With r²SCAN+rVV10, we obtain for SnTe2Se6 [C2/m] a highest phonon frequency of 242 cm-1, a highest longitudinal phonon frequency at gamma of 242 cm-1, a mean phonon frequency of 120 cm-1, a Debye temperature of the mean phonon frequency of 231 K, a widest phonon gap of 0 cm-1 and a zero point energy of 22.4 meV/atom. Calculations on CoNi<sub>3</sub>Si<sub>8</sub> [Pm-3m, cubic] with r2SCAN meta-GGA yield a highest phonon frequency of 446 cm-1, a mean phonon frequency of 299 cm-1, a Debye temperature of the mean phonon frequency of 574 K, a widest phonon gap of 0 cm-1, a zero point energy of 55.7 meV/atom and an isochoric specific heat at 298 K of 0.543 J/(g K). With r2SCAN meta-GGA, we obtain for V<sub>2</sub>GaC MAX phase a highest phonon frequency of 715 cm-1, a mean phonon frequency of 344 cm-1, a Debye temperature of the mean phonon frequency of 659 K, a widest phonon gap of 269 cm-1, a zero point energy of 63.9 meV/atom and an isochoric specific heat at 298 K of 0.424 J/(g K). With r²SCAN+U, we obtain for MnMoF<sub>6</sub> [P-1, triclinic] a highest phonon frequency of 661 cm-1, a highest longitudinal phonon frequency at gamma of 661 cm-1, a mean phonon frequency of 273 cm-1, a Debye temperature of the mean phonon frequency of 525 K, a widest phonon gap of 122 cm-1 and a zero point energy of 50.9 meV/atom. With r²SCAN+rVV10, we obtain for ordered In<sub>0.75</sub>Ga<sub>0.25</sub>Sb [P-43m, cubic] (remark: may be too low, without LO-TO splitting) a highest phonon frequency of 205 cm-1. With r²SCAN+U, we obtain for La<sub>4</sub>MnSi<sub>3</sub>O<sub>13</sub> [P6<sub>3</sub>, hexagonal] a highest phonon frequency of 1016 cm-1, a mean phonon frequency of 394 cm-1, a Debye temperature of the mean phonon frequency of 756 K, a widest phonon gap of 277 cm-1, a zero point energy of 73.3 meV/atom and an isochoric specific heat at 298 K of 0.425 J/(g K). Calculations on YCuOTe [P4/nmm] with r2SCAN meta-GGA yield a highest phonon frequency of 562 cm-1, a highest longitudinal phonon frequency at gamma of 547 cm-1, a mean phonon frequency of 194 cm-1, a Debye temperature of the mean phonon frequency of 373 K, a widest phonon gap of 65 cm-1 and a zero point energy of 36.2 meV/atom. Calculations on InN (indium nitride) with r2SCAN meta-GGA (remark: may be too low, without LO-TO splitting) yield a highest phonon frequency of 608 cm-1. Calculations on wolframite indium niobate with r2SCAN meta-GGA yield a highest phonon frequency of 828 cm-1, a highest longitudinal phonon frequency at gamma of 823 cm-1, a mean phonon frequency of 366 cm-1, a Debye temperature of the mean phonon frequency of 701 K, a widest phonon gap of 0 cm-1 and a zero point energy of 68.0 meV/atom. Calculations on Ti<sub>2</sub>Pd<sub>3</sub> [Cmcm, orthorhombic] with r2SCAN meta-GGA yield a highest phonon frequency of 285 cm-1, a mean phonon frequency of 154 cm-1, a Debye temperature of the mean phonon frequency of 296 K, a widest phonon gap of 0 cm-1, a zero point energy of 28.7 meV/atom and an isochoric specific heat at 298 K of 0.285 J/(g K). Calculations on CuNbO<sub>3</sub> [P2<sub>1</sub>/c, monoclinic] with r2SCAN meta-GGA yield a highest phonon frequency of 806 cm-1, a mean phonon frequency of 317 cm-1, a Debye temperature of the mean phonon frequency of 608 K, a widest phonon gap of 0 cm-1, a zero point energy of 58.9 meV/atom and an isochoric specific heat at 298 K of 0.488 J/(g K). With r2SCAN meta-GGA, we obtain for CuMg<sub>2</sub>(AsO<sub>4</sub>)<sub>2</sub> [P-1, triclinic] a highest phonon frequency of 941 cm-1, a highest longitudinal phonon frequency at gamma of 936 cm-1, a mean phonon frequency of 413 cm-1, a Debye temperature of the mean phonon frequency of 792 K, a widest phonon gap of 164 cm-1 and a zero point energy of 76.8 meV/atom. With r2SCAN meta-GGA, we obtain for Al<sub>5</sub>O<sub>3</sub>N<sub>3</sub> [Pmm2, orthorhombic] a highest phonon frequency of 1083 cm-1, a highest longitudinal phonon frequency at gamma of 1083 cm-1, a mean phonon frequency of 515 cm-1, a Debye temperature of the mean phonon frequency of 988 K, a widest phonon gap of 57 cm-1 and a zero point energy of 95.8 meV/atom. Calculations on Ca<sub>3</sub>MgS<sub>4</sub> [P4/mmm, tetragonal] with r2SCAN meta-GGA yield a highest phonon frequency of 389 cm-1, a highest longitudinal phonon frequency at gamma of 389 cm-1, a mean phonon frequency of 200 cm-1, a Debye temperature of the mean phonon frequency of 384 K, a widest phonon gap of 0 cm-1 and a zero point energy of 37.2 meV/atom. Calculations on NaGe2VO6 [C2/c] with r²SCAN+U yield a highest phonon frequency of 924 cm-1, a highest longitudinal phonon frequency at gamma of 923 cm-1, a mean phonon frequency of 392 cm-1, a Debye temperature of the mean phonon frequency of 753 K, a widest phonon gap of 169 cm-1 and a zero point energy of 73.0 meV/atom. With r2SCAN meta-GGA, we obtain for Y2MoO6 [C2/c] a highest phonon frequency of 886 cm-1, a highest longitudinal phonon frequency at gamma of 880 cm-1, a mean phonon frequency of 363 cm-1, a Debye temperature of the mean phonon frequency of 695 K, a widest phonon gap of 78 cm-1 and a zero point energy of 67.4 meV/atom. Calculations on NaSr<sub>3</sub>RuO<sub>6</sub> [R-3c, rhombohedral] with r2SCAN meta-GGA yield a highest phonon frequency of 652 cm-1, a mean phonon frequency of 295 cm-1, a Debye temperature of the mean phonon frequency of 565 K, a widest phonon gap of 24 cm-1, a zero point energy of 54.8 meV/atom and an isochoric specific heat at 298 K of 0.470 J/(g K). With r2SCAN meta-GGA, we obtain for In6AsO12 [R-3] (remark: may be too low, without LO-TO splitting) a highest phonon frequency of 670 cm-1. Calculations on La(CO<sub>3</sub>)(OH) (lanthanum hydroxycarbonate) [P2<sub>1</sub>2<sub>1</sub>2<sub>1</sub>, orthorhombic] with r2SCAN meta-GGA yield a highest phonon frequency of 3629 cm-1, a highest longitudinal phonon frequency at gamma of 3629 cm-1, a mean phonon frequency of 658 cm-1, a Debye temperature of the mean phonon frequency of 1261 K, a widest phonon gap of 2036 cm-1 and a zero point energy of 122.3 meV/atom. With r²SCAN+rVV10, we obtain for rocksalt cesium hydride a highest phonon frequency of 727 cm-1, a highest longitudinal phonon frequency at gamma of 726 cm-1, a mean phonon frequency of 295 cm-1, a Debye temperature of the mean phonon frequency of 567 K, a widest phonon gap of 374 cm-1 and a zero point energy of 54.9 meV/atom. With r2SCAN meta-GGA, we obtain for BaPdMoO<sub>6</sub> [P312, trigonal] a highest phonon frequency of 738 cm-1, a mean phonon frequency of 350 cm-1, a Debye temperature of the mean phonon frequency of 671 K, a widest phonon gap of 131 cm-1, a zero point energy of 65.1 meV/atom and an isochoric specific heat at 298 K of 0.394 J/(g K). With r²SCAN+U, we obtain for BaY<sub>2</sub>NiO<sub>5</sub> [Immm, orthorhombic] a highest phonon frequency of 796 cm-1, a highest longitudinal phonon frequency at gamma of 796 cm-1, a mean phonon frequency of 286 cm-1, a Debye temperature of the mean phonon frequency of 549 K, a widest phonon gap of 139 cm-1 and a zero point energy of 53.2 meV/atom. Experimentally, it has a Debye temperature of 390 K (calorimetric, low-temperature specific heat). Calculations on CdAs2 [I4122] with r²SCAN+rVV10 yield a highest phonon frequency of 263 cm-1, a mean phonon frequency of 144 cm-1, a Debye temperature of the mean phonon frequency of 276 K, a widest phonon gap of 9 cm-1, a zero point energy of 26.7 meV/atom and an isochoric specific heat at 298 K of 0.272 J/(g K). With r2SCAN meta-GGA, we obtain for Cu2SnSe2S [Cmc21] (remark: may be too low, without LO-TO splitting) a highest phonon frequency of 289 cm-1.